Calculated properties

C4H2N4S4 (space group C2/c), at 4.5 GPa
functional: DFT (LDA)
hole conductivity effective mass (directional harmonic mean): 2.366 m0

SrHgGeSe4 (space group Ama2), at 3 GPa
functional: DFT-PBEsol
hole conductivity effective mass (directional harmonic mean): 0.478 m0

LaRbO2 (space group R-3m)
functional: rMGGAC
remark: doubtful
hole conductivity effective mass (directional harmonic mean): 1.343 m0

BaSeCl (space group Immm)
functional: DFT-PBEsol
remark: doubtful
hole conductivity effective mass (directional harmonic mean): 1.522 m0

Ti3Sr2BaO9 (space group P-3m1), +2.4% uniaxial strain along [11-20]
functional: DFT-r2SCAN
remark: doubtful: the result may have an error that comes from the set-up or the analysis
hole conductivity effective mass (directional harmonic mean): 1.228 m0

AuCuBa4Sb2 (space group P4/mmm)
functional: rSCAN
hole conductivity effective mass (directional harmonic mean): 0.167 m0

MgZrO3 (space group P4mm)
functional: DFT (LDA)
hole conductivity effective mass (directional harmonic mean): 1.797 m0

B6As5Sb (space group Cm), +2% biaxial strain in the (001) plane, other dimensions held
functional: GFN1-xTB (tight binding)
hole conductivity effective mass (directional harmonic mean): 0.217 m0
E_strain: 11.87 meV atom⁻¹
average in-plane stress (tensile positive): 6.655 GPa

Zn6S5Te (space group C2)
functional: DFT (LDA)
hole conductivity effective mass (directional harmonic mean): 0.311 m0

Mg3P2O8 (space group Cmce)
functional: DFT-r2SCAN
remark: doubtful
hole conductivity effective mass (directional harmonic mean): 2.700 m0

ZnTe (space group R3m)
functional: DFT-r2SCAN
hole conductivity effective mass (directional harmonic mean): 0.276 m0
Voigt–Reuss–Hill shear modulus: 24.95 GPa
modulus of elasticity (Hill average): 64.08 GPa
second-order elastic constant C11: 85.63 GPa
second-order elastic constant C12: 35.68 GPa
experiment: ZnTe (F-43m): hole mass = 0.65 m_e (298 K), shear modulus = 23.4 GPa, Young's modulus = 61.3 GPa (bulk sample, nanoindentation)

C22H12S4 (space group P-1), at 3 GPa
functional: SCC-DFTB+LJ (tight binding)
remark: doubtful
hole conductivity effective mass (directional harmonic mean): 3.602 m0

RbCsSb2O5 (space group P1)
functional: DFT-PBEsol
remark: doubtful
hole conductivity effective mass (directional harmonic mean): 4.458 m0

C7H6N4Te3 (space group P-1)
functional: HSE06+D3
remark: doubtful: two programs disagree under rVV10
hole conductivity effective mass (directional harmonic mean): 1.604 m0

SnIn2SrO6 (space group R-3), -0.5% biaxial strain in the (0001) plane
functional: DFT-r2SCAN
remark: doubtful
hole conductivity effective mass (directional harmonic mean): 2.349 m0

SrPbAsSbO6 (space group F-43m)
functional: WC
remark: doubtful
hole conductivity effective mass (directional harmonic mean): 0.681 m0

MnSrF6 (space group P312)
functional: WC
remark: doubtful
hole conductivity effective mass (directional harmonic mean): 6.296 m0

Al5In2P3As4 (space group R3m), at 4 GPa
functional: SCAN
hole conductivity effective mass (directional harmonic mean): 0.283 m0

WZ gallium arsenide, -3% biaxial strain in the (11-20) plane
functional: DFT (LDA)
hole conductivity effective mass (directional harmonic mean): 0.119 m0
E_strain: 20.16 meV atom⁻¹
average in-plane stress (tensile positive): -4.836 GPa
experiment: unstrained GaAs (F-43m): hole mass = 0.5 m_e (298 K)

Ag2Mo2O7 (space group P-1), +2% biaxial strain in the (100) plane
functional: DFT-PBEsol
remark: doubtful
hole conductivity effective mass (directional harmonic mean): 2.251 m0

SrPbCr2O8 (space group I-4m2)
functional: DFT-PBEsol
hole conductivity effective mass (directional harmonic mean): 1.848 m0
Voigt–Reuss–Hill shear modulus: 18.72 GPa
modulus of elasticity (Hill average): 51.23 GPa
second-order elastic constant C11: 111.1 GPa
second-order elastic constant C12: 18.30 GPa

ordered Mg0.5Zn0.5Se (space group P3m1), +1.5% uniaxial strain along [0001]
functional: DFT-r2SCAN
hole conductivity effective mass (directional harmonic mean): 0.455 m0
E_strain: 1.368 meV atom⁻¹
tension-positive uniaxial stress: 1.246 GPa

ordered In0.625Ga0.375S (space group P3m1)
functional: DFT-PBEsol
hole conductivity effective mass (directional harmonic mean): 0.681 m0

Ga2Al5P7 (space group R3m)
functional: DFT-PBEsol
hole conductivity effective mass (directional harmonic mean): 0.319 m0
Voigt–Reuss–Hill shear modulus: 47.72 GPa
modulus of elasticity (Hill average): 120.9 GPa
second-order elastic constant C11: 159.3 GPa
second-order elastic constant C12: 54.87 GPa